formula & symmetry & system & theory & result & observed \\
\hline
MnBr2 & - & sheet & PBE & maximum local spin moment 4.437 μ_B & - \\
NiZrF$_{6}$ & Fm$\bar{3}$m, no. 225 & - & PBE & maximum local spin moment 1.735 μ_B & - \\
NaCuV$_{2}$O$_{6}$ & C2/c, no. 15 & - & r²SCAN & maximum local spin moment 0.000 μ_B & - \\
Tl$_{2}$Mn$_{3}$O$_{7}$ & P$\bar{1}$, no. 2 & - & PBE+U & maximum local spin moment 3.190 μ_B & - \\
MgNiCr$_{4}$O$_{8}$ & F$\bar{4}$3m, no. 216 & +3.6% biaxial strain in the (111) plane & rSCAN & maximum local spin moment 2.902 μ_B & - \\
MnZrO$_{3}$ & R$\bar{3}$, no. 148 & - & r²SCAN+rVV10 & maximum local spin moment 4.517 μ_B & - \\
Li$_{2}$IrO$_{3}$ & C2/m, no. 12 & +1% uniaxial strain along [001] & vdW-DF-cx & maximum local spin moment 0.544 μ_B; strain energy 0.198 meV atom⁻¹; uniaxial stress (tension positive) 0.523 GPa & Li2IrO3 (Fddd): ordered moment = 0.47 μB (for Ir, for a moment that rotates on an ellipse, at 5.6 K, by neutron diffraction, on a powder) \\
Sr4FeMoO8 & Cmmm & - & r²SCAN & maximum local spin moment 4.000 μ_B & - \\
Cu2CoNi9O16 & P-4m2 & - & r²SCAN & maximum local spin moment 2.860 μ_B & - \\
Li4Mn5Ni3O16 & Cm & - & r²SCAN & maximum local spin moment 3.090 μ_B & - \\
Rb$_{4}$MnBi$_{2}$ & C222$_{1}$, no. 20 & - & PBE & maximum local spin moment 4.170 μ_B & - \\
VS$_{2}$O$_{6}$ & P2$_{1}$/c, no. 14 & - & PBE+U & maximum local spin moment 1.060 μ_B & - \\